{"compound": "GdLuO3", "space_group": "R-3", "method": "r²SCAN", "V/N [A^3/atom]": 14}
{"compound": "NbMnCo2", "space_group": "Fm-3m", "method": "r²SCAN", "V/N [A^3/atom]": 13}
{"compound": "Ba2As", "space_group": "R-3m", "method": "vdW-DF-cx", "V/N [A^3/atom]": 50, "measured": "Ba2As (I4/mmm): volume 38.07 Å³/atom (diffraction)"}
{"compound": "zinc(II) sulfide", "space_group": "P42/mnm", "method": "r²SCAN", "V/N [A^3/atom]": 21, "measured": "ZnS (8-layer polytype, P63mc): volume 19.71 Å³/atom (diffraction)"}